According to DFT-r2SCAN, wurtzite MgSe (P63mc) (+0.75% biaxial strain in the (11-20) plane) has a lattice constant a of 4.238 Å, a unit cell dimension c of 6.865 Å, a crystal density of 3.236 g/cm^3, an avg. NN distance rNN of 2.578 Å, a shortest bond length from Mg to its first coordination sphere of 2.578 Å and a d_max from Mg to its first coordination shell of 2.590 Å. When unstrained MgSe (cubic) is measured, the density is 4.2 g/cm³. When unstrained MgSe (hexagonal, P63mc) is measured, a = 4.145, c = 6.723 Å. At the DFT-HSE06 level, InAl4P5 (R3m) (at 3 GPa) shows a lattice constant a of 3.886 Å, a unit cell dimension c of 47.70 Å, a crystal density of 3.015 g/cm^3, an avg. NN distance rNN of 2.357 Å, a shortest bond length from P to its first coordination sphere of 2.329 Å and a d_max from P to its first coordination shell of 2.518 Å. According to r2SCAN+D3(BJ), MoTiS₃Se (P3m1) (ε_[11-20] = +1.5%, uniaxial) has a lattice constant a of 3.281 Å, a unit cell dimension c of 12.26 Å, a crystal density of 4.589 g/cm^3, an avg. NN distance rNN of 2.432 Å, a shortest bond length from Ti to its first coordination sphere of 2.415 Å and a d_max from Ti to its first coordination shell of 2.431 Å. According to r2SCAN+D3(BJ), Nb₂PdS₄Se₂ (C2/m) has a lattice constant a of 12.14 Å, a b-axis lattice constant of 3.301 Å, a unit cell dimension c of 9.952 Å, a crystal density of 5.303 g/cm^3, an avg. NN distance rNN of 2.425 Å and a cell angle beta (conventional cell) of 114.8 deg. According to DFT-PBEsol, GeSi₄C₄Sn (P3m1) has a lattice constant a of 3.267 Å, a unit cell dimension c of 14.08 Å, a crystal density of 4.489 g/cm^3 and an avg. NN distance rNN of 1.944 Å. At the DFT-r2SCAN level, RbHgScF6 (P312) shows a lattice constant a of 5.905 Å, a crystal density of 4.273 g/cm^3, an avg. NN distance rNN of 2.148 Å, a shortest bond length from Rb to its first coordination sphere of 2.837 Å and a d_max from Rb to its first coordination shell of 2.837 Å. According to DFT-r2SCAN, Zr₂TiSn intermetallic (P4/mmm) has a lattice constant a of 4.324 Å, a unit cell dimension c of 4.458 Å, a crystal density of 6.953 g/cm^3 and an avg. NN distance rNN of 3.058 Å. According to DFT-HSE06, magnesium mercury zinc telluride (Mg₂HgZn₂Te₅) (R3m) (at p = 2 GPa) has a lattice constant a of 4.425 Å, a unit cell dimension c of 54.43 Å, a crystal density of 5.495 g/cm^3, an avg. NN distance rNN of 2.692 Å, a shortest bond length from Hg to its first coordination sphere of 2.770 Å and a d_max from Hg to its first coordination shell of 2.780 Å. According to DFT-r2SCAN, Fe₄Al₃ intermetallic (I4/mmm) (ε_[001] = +3%, uniaxial) has a lattice constant a of 2.998 Å, a unit cell dimension c of 20.00 Å, a crystal density of 5.621 g/cm^3, an avg. NN distance rNN of 2.499 Å, a shortest bond length from Fe to its first coordination sphere of 2.461 Å and a d_max from Fe to its first coordination shell of 3.192 Å. According to DFT-r2SCAN, full-Heusler SnCo₂Hf has a lattice constant a of 6.221 Å, a crystal density of 11.45 g/cm^3 and an avg. NN distance rNN of 2.694 Å. Experimentally, it has a = 6.221 Å (polycrystal, powder XRD) and a density of 11.56 g/cm³ (AlCu2Mn type, X-ray density). According to DFT-r2SCAN, InGa3P3Sb (R3m) (+0.5% biaxial strain in the (0001) plane) has a lattice constant a of 4.076 Å, a unit cell dimension c of 39.81 Å, a crystal density of 4.685 g/cm^3, an avg. NN distance rNN of 2.428 Å, a shortest bond length from Sb to its first coordination sphere of 2.562 Å and a d_max from Sb to its first coordination shell of 2.644 Å. According to DFT-r2SCAN, BaAgGa₃ intermetallic (Fmm2) has a lattice constant a of 6.360 Å, a b-axis lattice constant of 6.379 Å, a unit cell dimension c of 11.32 Å, a crystal density of 6.574 g/cm^3, an avg. NN distance rNN of 2.834 Å and an average distance from Ba to its 16 nearest neighbors of 3.541 Å. At the DFT-r2SCAN level, GeSi₃O₈ (Cmmm) shows a lattice constant a of 5.972 Å, a b-axis lattice constant of 6.018 Å, a unit cell dimension c of 5.455 Å, a crystal density of 4.826 g/cm^3 and an avg. NN distance rNN of 1.777 Å. According to DFT-r2SCAN, rubidium potassium thallium chloride (RbK₂TlCl₄) (P2/m) has a lattice constant a of 7.821 Å, a b-axis lattice constant of 4.520 Å, a unit cell dimension c of 7.882 Å, a crystal density of 3.219 g/cm^3, an avg. NN distance rNN of 3.173 Å and a cell angle beta (conventional cell) of 109.3 deg. At the DFT-PBEsol level, Sr5S4Se (C2/m) shows a lattice constant a of 14.11 Å, a b-axis lattice constant of 4.252 Å, a unit cell dimension c of 10.42 Å, a crystal density of 3.939 g/cm^3, an avg. NN distance rNN of 2.983 Å and a cell angle beta (conventional cell) of 119.5 deg. According to DFT-PBEsol, BiCsSTe (R3m) has a lattice constant a of 4.343 Å, a unit cell dimension c of 25.22 Å, a crystal density of 6.066 g/cm^3 and an avg. NN distance rNN of 3.072 Å.